Calculated properties

We ran HSE06, as a correction to r²SCAN+rVV10 on the (11-1) facet of monoclinic K<sub>3</sub>BP<sub>2</sub> in #15 (remark: about 0.9 eV less on a face of like energy) and found that its HSE06 ionization potential is 3.42 eV and its HSE06 electron affinity is 0.97 eV.

We ran HSE06, as a correction to r²SCAN+rVV10 on the (11-1) surface of BiAuW2O8 in C2/m and found that its HSE06 ionization potential is 8.03 eV and its HSE06 electron affinity is 4.68 eV.

When the (110) surface of stannite CuZn2InS4 in I-42m is calculated with HSE06, as a correction to r²SCAN+rVV10, the HSE06 ionization potential is 6.13 eV and the hybrid-functional (HSE06) electron affinity at the most stable facet is 3.93 eV.

When the (100) facet of tetragonal ordered ZnTe<sub>0.5</sub>Se<sub>0.5</sub> in #115 is calculated with HSE06, as a correction to r²SCAN+rVV10, the HSE06 ionization potential is 5.78 eV and the hybrid-functional (HSE06) electron affinity at the most stable facet is 3.74 eV.

We ran HSE06, as a correction to r²SCAN+rVV10 on the (001) facet of tetragonal Hg<sub>3</sub>BeTe<sub>4</sub> in #121 (remark: about 0.5 eV more on a face of like energy) and found that its HSE06 ionization potential is 5.01 eV and its hybrid-functional (HSE06) electron affinity at the most stable facet is 3.99 eV.

We ran HSE06, as a correction to r²SCAN+rVV10 on the (100) surface of CdZr(AsO4)2 in I-4m2 and found that its HSE06 ionization potential is 8.87 eV and its HSE06 electron affinity is 3.65 eV.

When the (010) facet of orthorhombic thallium monochloride (TlCl) in #63 is calculated with HSE06, as a correction to r²SCAN+rVV10, the HSE06 ionization potential is 5.63 eV and the HSE06 electron affinity is 2.58 eV.

When the (001) facet of tetragonal thorium oxide selenide (ThOSe) in #129 is calculated with HSE06, as a correction to r²SCAN+rVV10, the HSE06 ionization potential is 6.42 eV and the HSE06 electron affinity is 4.88 eV.

We ran HSE06, as a correction to r²SCAN+rVV10 on the (001) facet of tetragonal stannic sulfide (SnS<sub>2</sub>) in #137 and found that its HSE06 ionization potential is 6.78 eV and its HSE06 electron affinity is 4.69 eV. Experimentally, SnS2 (2H polytype, hexagonal layered, P-3m1) has an ionisation energy of 6.44 eV (single crystal, (001) face, 300 K, XPS valence band and secondary electron cut-off) and an electron affinity of 4.16 eV (single crystal, (001) face, 300 K, IPES and XPS secondary electron cut-off).

When the (11-20) facet of rhombohedral GdBiS<sub>3</sub> in #161 is calculated with HSE06, as a correction to r²SCAN+rVV10 (remark: a learned potential puts a cut that couldn't be used 0.19 J/m² lower), the HSE06 ionization potential is 5.84 eV and the HSE06 electron affinity is 3.47 eV.

When the (010) facet of monoclinic CdSnSbAs in #9 (atoms: as cut) is calculated with HSE06, as a correction to r²SCAN+rVV10, the HSE06 ionization potential is 4.92 eV and the HSE06 electron affinity is 4.55 eV.

We ran HSE06, as a correction to r²SCAN+rVV10 on the (0001) facet of rhombohedral Cu<sub>3</sub>ScSe<sub>3</sub> in #148 (remark: about 0.8 eV less on a face of like energy) and found that its HSE06 ionization potential is 5.95 eV and its hybrid-functional (HSE06) electron affinity at the most stable facet is 4.31 eV.

When the (100) facet of cubic ordered Mg<sub>0.25</sub>Hg<sub>0.75</sub>Te in #215 is calculated with HSE06, as a correction to r²SCAN+rVV10, the HSE06 ionization potential is 5.40 eV and the hybrid-functional (HSE06) electron affinity at the most stable facet is 4.64 eV.

When the (110) facet of tetragonal Ga<sub>2</sub>TeS<sub>2</sub> in #109 is calculated with HSE06, as a correction to r²SCAN+rVV10, the HSE06 ionization potential is 6.02 eV and the hybrid-functional (HSE06) electron affinity at the most stable facet is 3.06 eV.

When the (10-10) facet of trigonal ordered Ga<sub>0.5</sub>Al<sub>0.5</sub>N in #156 is calculated with HSE06, as a correction to r²SCAN+rVV10, the HSE06 ionization potential is 6.48 eV and the hybrid-functional (HSE06) electron affinity at the most stable facet is 2.23 eV.

We ran HSE06, as a correction to r²SCAN+rVV10 on the (001) facet of orthorhombic BaLaCuSe<sub>3</sub> in #62 and found that its HSE06 ionization potential is 3.41 eV and its HSE06 electron affinity is 1.48 eV.

When the (0001) surface of NiAsO3 in P-31m is calculated with HSE06, as a correction to r²SCAN+U+rVV10, the HSE06 ionization potential is 5.74 eV and the hybrid-functional (HSE06) electron affinity at the most stable facet is 2.29 eV.

We ran HSE06, as a correction to r²SCAN+rVV10 on the (110) facet of inverse trirutile Cr<sub>2</sub>WO<sub>6</sub> (against: TiO2) and found that its HSE06 ionization potential is 7.94 eV and its HSE06 electron affinity is 5.14 eV.

When the (0001) facet of rhombohedral Pb<sub>3</sub>Bi<sub>2</sub>Se<sub>6</sub> in #166 is calculated with HSE06, as a correction to r²SCAN+rVV10, the HSE06 ionization potential is 5.75 eV and the HSE06 electron affinity is 4.96 eV.

We ran HSE06, as a correction to r²SCAN+rVV10 on the (100) facet of orthorhombic BiInTe in #62 (atoms: as cut) and found that its HSE06 ionization potential is 4.79 eV and its HSE06 electron affinity is 3.83 eV.

When the (110) facet of cobalt(II) aluminate spinel is calculated with HSE06, as a correction to r²SCAN+rVV10, the HSE06 ionization potential is 6.59 eV and the HSE06 electron affinity is 1.50 eV.

When the (001) surface of monoclinic AlNbO4 in C2/m is calculated with HSE06, as a correction to r²SCAN+rVV10, the HSE06 ionization potential is 8.32 eV and the HSE06 electron affinity is 3.21 eV.

When the (010) surface of Ag2CdGeS4 in Pmn21 (atoms: as cut) is calculated with HSE06, as a correction to r²SCAN+rVV10, the HSE06 ionization potential is 5.55 eV and the HSE06 electron affinity is 3.68 eV.

When the (111) facet of monoclinic Sc<sub>2</sub>Ti<sub>2</sub>O<sub>7</sub> in #12 is calculated with HSE06, as a correction to r²SCAN (remark: about 0.9 eV more on a face of like energy), the HSE06 ionization potential is 7.80 eV and the HSE06 electron affinity is 2.37 eV.

We ran HSE06, as a correction to r²SCAN+rVV10 on the (10-14) facet of rhombohedral KTbS<sub>2</sub> in #166 (remark: 4f levels left out) and found that its HSE06 ionization potential is 5.43 eV and its HSE06 electron affinity is 2.24 eV.

We ran HSE06, as a correction to r²SCAN+rVV10 on the (001) facet of tetragonal Ca<sub>2</sub>SbH in #129 (against: InP) and found that its HSE06 ionization potential is 3.31 eV and its HSE06 electron affinity is 2.31 eV.

We ran HSE06, as a correction to r²SCAN+rVV10 on the (110) facet of monoclinic Cu<sub>3</sub>PSe<sub>3</sub>S in #8 and found that its HSE06 ionization potential is 5.06 eV and its HSE06 electron affinity is 3.93 eV.

When the (01-12) facet of rhombohedral PbZnF<sub>6</sub> in #148 is calculated with HSE06, as a correction to r²SCAN+rVV10, the HSE06 ionization potential is 11.54 eV and the hybrid-functional (HSE06) electron affinity at the most stable facet is 7.41 eV.

We ran HSE06, as a correction to r²SCAN+rVV10 on the (110) facet of tetragonal HgBeSe<sub>2</sub> in #122 and found that its HSE06 ionization potential is 6.05 eV and its hybrid-functional (HSE06) electron affinity at the most stable facet is 4.15 eV.

We ran HSE06, as a correction to r²SCAN+rVV10 on the (20-1) facet of monoclinic Bi<sub>2</sub>AsS<sub>2</sub> in #12 and found that its HSE06 ionization potential is 4.25 eV and its HSE06 electron affinity is 3.64 eV.

We ran HSE06, as a correction to r²SCAN+rVV10 on the (100) surface of Li2SiO3 in Cmc21 and found that its HSE06 ionization potential is 7.01 eV and its hybrid-functional (HSE06) electron affinity at the most stable facet is -0.21 eV.

When the (10-1) facet of monoclinic CaLaMgTaO<sub>6</sub> in #7 (against: GaAs) is calculated with HSE06, as a correction to r²SCAN+rVV10, the HSE06 ionization potential is 7.25 eV and the HSE06 electron affinity is 1.37 eV.